DFT results

CrNi14Si (chromium nickel silicide) (Pmmm), (011)-oriented surface by DFT-r2SCAN => r2SCAN energy change on adsorption of NH3 without dissociation -1.19 eV
Cd4ZnS5 (cadmium zinc sulfide) (R3m) by DFT-HSE06 => calculated band gap 2.20 eV
Ca5Ni4V6O24 (I4122) by r²SCAN+U+rVV10 => mass per unit volume 4.01 g/cc, energy above the lowest-energy combination of other phases -15 meV atom⁻¹
delafossite AlAgO2(0001) surface (R-3m), slab: large by the study of adsorption in HSE06 (starting from r²SCAN+rVV10's structures) => ΔE_ads(CO) at the HSE06 level -1.43 eV
La2ZrO5 (lanthanum zirconium oxide) (Pnma), (013)-oriented surface by DFT-r2SCAN => surface energy σ 0.96 J m⁻²
Co3ZnB (cobalt zinc boride) (Pm-3m) by DFT-r2SCAN => magnetic moment 0.85 μB per atom
LaSr4AsSe4 (I4/mmm), neutral Se vacancy (V_{Se}) by r²SCAN+rVV10 => net magnetic moment of the vacancy supercell relative to the pristine supercell 1 μ_B
Zr-Zn-Al compound ZrZnAl2 (P4/mmm), (211)-oriented surface by DFT-r2SCAN => WF 4.07 eV
OsBr3 (osmium bromide) (P63/mcm) by r²SCAN+D3 (remark: the magnetic order is undecided) => magnetic moment 0.05 μB per atom
Hf-Bi compound HfBi (P4/nmm), (001)-oriented surface by optB86b-vdW => WF 4.54 eV
Ba13Au14Bi14 (P-3), compare: mixture by PBEsol against the same mixture relaxed again => PBEsol energy relative to the mixture of competing phases 34 meV atom⁻¹
geikielite (TiMgO3) by DFT-HSE06 => heat of formation -3.10 eV atom⁻¹; vs measured: formation enthalpy -1570 kJ/mol (298 K, Kubaschewski's thermochemical tables)
ZrSiO (Cmcm) by DFT-r2SCAN => heat of formation -1.87 eV atom⁻¹
V2Ba4O8Te(100) surface (I-42d) by DFT-r2SCAN (remark: perhaps lowered by a distortion) => surface energy σ 0.43 J m⁻²
CuAu2TaTe4 (Pma2), (120) surface by r²SCAN+rVV10 => surface energy σ 0.58 J m⁻²
Cu3ZnAlSnO6 (C2) by DFT-r2SCAN => heat of formation -1.60 eV atom⁻¹